First-principles data

Q: What does HSE06 give for HfTi5Mo2Ga4 [C2/m] (+2.4% biaxial strain in the (001) plane)?
A: The cell volume per atom is 16.5 Å^3/atom.

Task: estimate the r2SCAN+rVV10 result for NiCu<sub>3</sub> intermetallic [No. 123].
Answer: basal-plane ρλ 6.518 10⁻¹⁶ Ω m², ρλ product along [001] 8.319 10⁻¹⁶ Ω m² and structural energy difference relative to the I4/mmm form 0.11 meV per atom

Q: What does PBEsol give for ordered Rb<sub>0.8</sub>Li<sub>0.2</sub>I [No. 166]?
A: The G<sub>VRH</sub> is 4.02 GPa, the VRH-averaged elastic modulus E is 10.89 GPa, the second-order elastic constant C<sub>11</sub> is 14.65 GPa, the second-order elastic constant C<sub>12</sub> is 10.73 GPa and the second-order elastic constant C<sub>13</sub> is 10.76 GPa.

Q: What does r2SCAN+D3(BJ)-ATM give for Cs<sub>4</sub>Cu<sub>3</sub>AgPo<sub>4</sub> [No. 121]?
A: The electron band mass is 0.26 m_e.

Task: estimate the MS-PBEl result for nickel aluminum germanide (NiAlGe) [No. 216] (+2.4% axial strain in the [110] direction).
Answer: cell volume per atom 14.8 Å^3/atom

Task: estimate the PBEsol result for CuAl<sub>2</sub>Se<sub>3</sub>Br [No. 8] (remark: without LO-TO splitting).
Answer: highest phonon wavenumber at q = 0 (without LO–TO splitting) 398 cm⁻¹

Task: estimate the PBEsol result for RbAgPo [No. 129].
Answer: cell volume per atom 33.8 Å^3/atom

Task: estimate the LDA result for Rb2KAu3Bi2 [R-3m].
Answer: hole effective mass m<sub>h</sub>* harmonically averaged over directions 0.392 m_e

Task: estimate the HSE06 result for cadmium mercury zinc sulfide (CdHg<sub>2</sub>ZnS<sub>4</sub>) [No. 160].
Answer: theoretical minimum direct band gap 1.243 eV

Q: What does rVV10 give for As<sub>2</sub>S<sub>3</sub> [No. 62]?
A: The cell volume per atom is 22.7 Å^3/atom.
Experiment gives As2S3 (P21/c) a volume of 23.14 Å³/atom (diffraction).

Q: What does r2SCAN give for CuGa<sub>3</sub>P<sub>2</sub>Te<sub>2</sub> [No. 115] (using the CuIn<sub>3</sub>P<sub>2</sub>Te<sub>2</sub> cell parameters) (remark: without LO-TO splitting)?
A: The highest phonon wavenumber at q = 0 (without LO–TO splitting) is 287 cm⁻¹.

Task: estimate the rVV10 result for Mo4STe7 [P3m1].
Answer: cell volume per atom 25.4 Å^3/atom